Calculated properties

Ga2 Hg2 Se3 Te1 [P3m1] by PBE+D3(BJ) => formation energy -0.12 eV per atom
Pb1 Se2 Zn1 [P3m1] by rVV10 => lattice constant a 4.137 Å, lattice constant c 8.279 Å, density 5.825 g/cm³, mean distance to the nearest neighbour 2.614 Å
B2 Be3 O6 [P42/mnm], -2% uniaxial strain along [100] by HSE06@PBE => calculated band gap 9.64 eV
C6 Si5 Sn1 [P3m1] by GFN1-xTB (tight binding) => hole mass (harmonic mean over directions) 1.193 m_e, shear modulus (Hill average) 124.2 GPa, Young's modulus (Hill average) 309.1 GPa, elastic constant C11 397.9 GPa, elastic constant C12 129.0 GPa
cubic perovskite lead metastannate by PBE => bulk modulus 145 GPa
Hf1 Pt1 S2 Se2, two-dimensional structure by LDA => hole mass (harmonic mean over directions) 0.289 m_e
silver antimony sulfide [R3m] by PBE => mean electron effective mass 0.17 electron masses
L12 LaPb3 [Pm-3m] by RPBE => density of states within about 0.2 eV of the Fermi level 0.708 states/eV per atom
Ba1 O6 Sn1 Zr2 [Pmm2], -2.4% biaxial strain in the (010) plane by r2SCAN => mean electron effective mass 0.81 electron masses
B3 N5 Sb2 [R3m], on the lattice of In2B3N5 by PBEsol => density of states within about 0.2 eV of the Fermi level 0.193 states/eV per atom
Nb1 S1 Se1 [P-6m2], P-6m2 order with 30% unlike pairs by PBE+D3(BJ) => volume 19.8 Å³ per atom
Mg1 O7 Sn2 Sr2 [P-421m] by PBEsol => mean electron effective mass 0.38 electron masses
o-hafnium oxide [Pca21], +3% biaxial strain in the (001) plane, other dimensions held by HSE06@PBE => calculated smallest direct gap 6.608 eV [expt.: unstrained HfO2 (phase not stated): smallest direct gap 5.9 eV]
Al4 Bi1 P2 Sb1 [Pmm2], +2.4% uniaxial strain along [010] by MACE-MPA-0 (machine-learned potential) => volume 25.7 Å³ per atom
Ge1 Pb2 S2 Se1 [P3m1] by WC => mean electron effective mass 0.21 electron masses
Pb2ZrSnO6 [R3m], at 2.5 GPa by HSE06@PBE => calculated band gap 4.09 eV
rutile-type tungsten dioxide by PBEsol => elastic constant C33 544.8 GPa, elastic constant C44 156.5 GPa, Poisson's ratio (Hill average) 0.283
YInN2 [I41/amd] by LDA (remark: doubtful: it includes the strain energy of another functional's geometry) => formation energy -1.08 eV per atom
rocksalt cadmium sulfide by PBEsol => longitudinal speed of sound in a polycrystal 4.716 km/s, transverse speed of sound in a polycrystal 2.503 km/s, elastic Debye temperature 308.8 K [expt.: CdS (P63mc): longitudinal speed of sound 4.47 km/s; CdS (wurtzite, P63mc): transverse speed of sound 1.84 km/s, Debye temperature 215 K (calorimetric, low-temperature limit)]
As2 B1 Ga1 [R3m], on the lattice of GaBP2 by PBEsol => mean distance to the nearest neighbour 2.084 Å, mean distance from the As site to its first shell of neighbours 2.122 Å
O5 Sb1 W1 [Pnma] by SevenNet-l3i5 (machine-learned potential) => volume 17.7 Å³ per atom
Si5C4Ge [R3m] by GFN1-xTB (tight binding) => density of states within about 0.2 eV of the Fermi level 0.176 states/eV per atom
CsCaH3 [Pm-3m], -1% biaxial strain in the (111) plane by r2SCAN+D4 => mean electron effective mass 0.46 electron masses
Hf3 N4 Ru1 [R-3m] by vdW-DF-cx => density of states within about 0.2 eV of the Fermi level 0.231 states/eV per atom
Mg2SSe [Cm] by vdW-DF-C09 => formation energy -1.43 eV per atom
Sn3SeTe2 [P-3m1], +1.2% biaxial strain in the (0001) plane by PET-OMAD-S (machine-learned potential) => volume 29.6 Å³ per atom
Hf1 S6 Sn1 Zr1 [P3m1] by HSE06@PBE => calculated band gap 1.92 eV
Co1 Fe1 O6 Sr2 [Fm-3m] by r2SCAN => density of states within about 0.2 eV of the Fermi level 0.421 states/eV per atom, spin polarisation near the Fermi level -64.99 %, largest spin moment on one atom 2.989 μB
Cd1 O6 Si2 Zn1 [R3], +4.5% biaxial strain in the (0001) plane by r2SCAN => calculated band gap 3.18 eV
Ge1 O8 Si3 [Pmmm], +0.75% shear strain between [001] and [100] by rigid-ion Morse (force field) => energy relative to the unstrained cell 0.162 meV/atom, shear stress 0.825 GPa
V3Ni3Sb4 [I-4] by PBE => lattice constant a 8.844 Å, lattice constant c 8.862 Å
hcp magnesium [P63/mmc], at 4 GPa by r2SCAN => volume 20.6 Å³ per atom [expt.: Mg (P63/mmc) at ambient pressure: volume 23.24 Å³/atom (diffraction)]